Computed values

compound & symmetry & method & result & experiment \\
\hline
gallium antimonate (GaSbO₄) & P2₁/c & HSE06 hybrid DFT & calculated lowest direct bandgap 3.10 eV & - \\
KGaTe₂ & I4/mcm & r2SCAN meta-GGA & calculated lowest direct bandgap 1.24 eV & - \\
beta-MgMoO4 & C2/m & r2SCAN meta-GGA & calculated lowest direct bandgap 4.14 eV & optical gap 4.97 eV (the energy at which the edge's Urbach tails converge, from 100 to 500 K, by optical absorption, on a single crystal) \\
CuAsO₄ & C2/c & HSE06 hybrid DFT & calculated lowest direct bandgap 2.72 eV & - \\
HgAsF₄ & P1̄ & HSE06 hybrid DFT & calculated lowest direct bandgap 4.80 eV; calculated energy gap including spin-orbit interaction 4.74 eV & - \\
NaSn₃SbTe₅ & R3m & HSE06 hybrid DFT & calculated lowest direct bandgap 0.36 eV; density 5.86 g/cc; signed distance to the hull of all other phases (positive above) 5 meV/atom & - \\
Ga2CS & I-42d & HSE06 hybrid DFT & calculated lowest direct bandgap 2.53 eV; calculated energy gap including spin-orbit interaction 2.51 eV & - \\
Sc₂GeTe₄ & C2/m & HSE06 hybrid DFT & calculated lowest direct bandgap 1.58 eV; calculated energy gap including spin-orbit interaction 1.23 eV & - \\
Ga₂GeSe & P4̄m2 & HSE06 hybrid DFT & calculated lowest direct bandgap 0.86 eV & - \\
EuSnI₄ & P2/m & HSE06 hybrid DFT & calculated lowest direct bandgap 2.58 eV & - \\
scheelite-type calcium tungstate & - & HSE06 hybrid DFT & calculated lowest direct bandgap 5.68 eV & - \\
CaLa₂O₄ & Cmce & HSE06 hybrid DFT & calculated lowest direct bandgap 4.99 eV; calculated energy gap including spin-orbit interaction 4.80 eV; density 5.46 g/cc; signed distance to the hull of all other phases (positive above) 171 meV/atom & - \\
BeGaAlTe₄ & I4̄ & HSE06 hybrid DFT & calculated lowest direct bandgap 2.43 eV; calculated energy gap including spin-orbit interaction 1.45 eV; density 5.06 g/cc; signed distance to the hull of all other phases (positive above) 5 meV/atom & - \\
BeZnSi2As4 & I-42m & HSE06 hybrid DFT & calculated lowest direct bandgap 1.32 eV; density 4.44 g/cc; signed distance to the hull of all other phases (positive above) 31 meV/atom & - \\
NaInSe₂ & R3̄m & HSE06 hybrid DFT & calculated lowest direct bandgap 2.12 eV & - \\
HgPdP₂O₇ & C2/c & HSE06 hybrid DFT & calculated lowest direct bandgap 3.53 eV & - \\
CaSnI₄ & C2/m & HSE06 hybrid DFT & calculated lowest direct bandgap 3.12 eV; density 4.01 g/cc; signed distance to the hull of all other phases (positive above) 0 meV/atom & - \\
Ba₃Al₂N₄ & Pnna & HSE06 hybrid DFT & calculated lowest direct bandgap 2.74 eV; calculated energy gap including spin-orbit interaction 2.63 eV; density 5.48 g/cc; signed distance to the hull of all other phases (positive above) -28 meV/atom & density 5.457 g/cm³ (orthorhombic, single crystal, calculated from lattice parameters) \\
Mg₂(BO₃)F & Pnma & DFT (PBEsol) & calculated lowest direct bandgap 4.55 eV & - \\
low-barium disilicate & - & HSE06 hybrid DFT & calculated lowest direct bandgap 6.77 eV; calculated energy gap including spin-orbit interaction 6.60 eV & - \\
SrCuF₄ & I4/mcm & r²SCAN+U & calculated lowest direct bandgap 3.78 eV; calculated energy gap including spin-orbit interaction 3.71 eV & - \\
CsW(PO₄)₂ & C2/m & r2SCAN meta-GGA & calculated lowest direct bandgap 0.44 eV & - \\
Li₂ZnSnS₄ & Pc & HSE06 hybrid DFT & calculated lowest direct bandgap 3.37 eV & band gap 2.87 eV (powder, diffuse reflectance) \\
iridium pernitride (IrN₂) & P2₁/c & HSE06 hybrid DFT & calculated lowest direct bandgap 1.75 eV & - \\